| formula | symmetry | case | theory | remark | result | measured |
|---|---|---|---|---|---|---|
| AuNi6Al | P4/mmm | - | EAM (force field) | - | lowest optical phonon at the zone centre (negative if imaginary) 102.5 cm⁻¹ | - |
| trigonal ordered Na$_{1.5}$Li$_{1.5}$As | P3m1 | - | PBE | - | volume 21.1 Å³ per atom | - |
| zincblende InAs | - | biaxial ε$_{∥}$ = +2.4%, (111) plane | PBEsol | - | lowest optical phonon at the zone centre (negative if imaginary) 197.7 cm⁻¹ | - |
| cubic perovskite SrNbO$_{3}$ | Pm$\bar{3}$m | biaxial ε$_{∥}$ = -1%, (001) plane | PET-MAD-S 1.6 (machine-learned potential) | - | volume 13.0 Å³ per atom | unstrained SrNbO3 (Pnma): volume = 13.07 Å³/atom (diffraction) |
| Mo6GaAl | Pm-3 | - | PET-OMat-S (machine-learned potential) | without LO-TO splitting | top optical phonon 338 cm⁻¹ | - |
| trigonal ordered In$_{0.75}$Ga$_{0.25}$Te$_{0.5}$Se$_{0.5}$ | P3m1 | - | HSE06@PBE | doubtful: a single step from semilocal orbitals may not be sound here | calculated smallest direct gap 0.338 eV | - |
| YScIn4N6 | Cm | - | PBEsol | - | volume 15.5 Å³ per atom | - |
| orthorhombic ordered InSbSe$_{1.5}$Te$_{1.5}$ | Imm2 | [001] axis strained by -3%, remaining dimensions unchanged | r²SCAN | - | mean distance to the nearest neighbour 2.898 Å; shortest distance from Te to its first shell of neighbours 2.976 Å; longest distance from Te to its first shell of neighbours 3.244 Å | - |